r²SCAN+rVV10 run on Zr3ZnPtNiAl3 [P-6] (remark: doubtful: the average over energy may be far from the value at the Fermi level itself, and can even change the other way) finished: near-Fermi-level density of states (DOS, window half-width ≈ 0.2 eV) = 0.403 states/eV per atom
HSE run on WRhAl [P3112] finished: lowest zone-center optical phonon frequency (negative if imaginary) = 87.10 cm^-1
GGA-PBEsol run on Rb₂Zn₂OSe₂ [C2/m], uniaxial [100] strain of +1% finished: E_strained − E_unstrained = 0.599 meV per atom, stress along the uniaxial loading direction (positive for tension) = 0.817 GPa
PET-OMat-S (machine-learned potential) run on ordered ZnTe₀.₈₇₅S₀.₁₂₅ [P3m1] finished: formation energy = -0.50 eV/atom
LDA run on Ga2Al3P4As [Imm2], -2.4% biaxial strain in the (010) plane finished: E_strained − E_unstrained = 13.59 meV per atom, mean biaxial stress (tension positive) = -4.446 GPa
WC run on BaMgAgBi [F-43m] finished: formation energy = -0.32 eV/atom
GGA-PBEsol run on V₄CrFe [P4/mmm], biaxially strained by +2% in the (001) plane finished: V/N = 12.3 A^3/atom
HSE run on Rb₃CrO₃F₃ [R3], keeping the Rb₃MoO₃F₃ lattice finished: calculated lowest direct bandgap = 4.125 eV
GGA-PBEsol run on Ca₂VAsO₇ [Cm] finished: lowest zone-center optical phonon frequency (negative if imaginary) = 105.4 cm^-1, mean electronic dielectric constant ε∞ = 3.407, static refractive index n(0) averaged over directions = 1.846
PET-OMat-S (machine-learned potential) run on Sc₂Cd₂C [R3̄m] finished: Hill shear modulus = 23.79 GPa, modulus of elasticity (Hill average) = 63.01 GPa, elastic tensor component C11 = 120.6 GPa, elastic tensor component C12 = 47.65 GPa, elastic tensor component C13 = 24.95 GPa, elastic tensor component C33 = 106.8 GPa
optB86b-vdW run on HfZrC [Pmn2₁] finished: V/N = 16.6 A^3/atom
optB88-vdW run on MoGeSi [C2/c] finished: near-Fermi-level density of states (DOS, window half-width ≈ 0.2 eV) = 0.130 states/eV per atom
r²SCAN run on NaSbSSe [R3m], keeping the NaIrSSe lattice finished: calculated lowest direct bandgap = 1.031 eV
r²SCAN run on Ba₄SbICl₄ [Cm], uniaxial [010] strain of +1% finished: longest Ba bond length in the first coordination shell = 3.785 angstrom
HSE run on V₂Rh₃Ir₃ [P6̄m2] finished: calculated E_gap = 0.00 eV
r²SCAN run on InCuSe₂ [R3̄m], keeping the YCuSe₂ lattice (remark: without LO-TO splitting) finished: highest Γ-point phonon frequency = 280 cm^-1; vs expt.: unstrained InCuSe2 (I-42d): highest zone-centre phonon 212 cm⁻¹ (unpolarised far-infrared reflectivity)
r²SCAN run on Rb₂MgH₄ [I4/mmm], keeping the Cs₂MgH₄ lattice (remark: without LO-TO splitting) finished: highest Γ-point phonon frequency = 962 cm^-1
LDA run on Ga₆Se₅S [P3m1] finished: V/N = 23.0 A^3/atom
HSE run on HfTi₂C₃ [P3m1] finished: calculated lowest direct bandgap = 1.034 eV
GGA-PBEsol run on Ir₂ZnGa [P4/mmm] finished: lowest zone-center optical phonon frequency (negative if imaginary) = 96.45 cm^-1
PET-MAD-S 1.6 (machine-learned potential) run on Cu₂CdPbS₂Se₂ [C2], sheared by +3.6% between the [010] and [100] axes (remark: without LO-TO splitting) finished: highest Γ-point phonon frequency = 286 cm^-1
r²SCAN run on CdMn4Se4Te [Cm] (remark: not the ground state) finished: maximum local spin moment = 4.453 μ_B
LDA run on beta-PbO₂ (remark: without LO-TO splitting) finished: highest Γ-point phonon frequency = 641 cm^-1; vs expt.: highest zone-centre phonon 653 cm⁻¹ (Raman)
r²SCAN run on wurtzite CdSe [P63mc], +2.25% shear strain between [1-100] and [0001] finished: calculated lowest direct bandgap = 1.079 eV; vs expt.: unstrained CdSe (hexagonal, P63mc): band gap 1.7 eV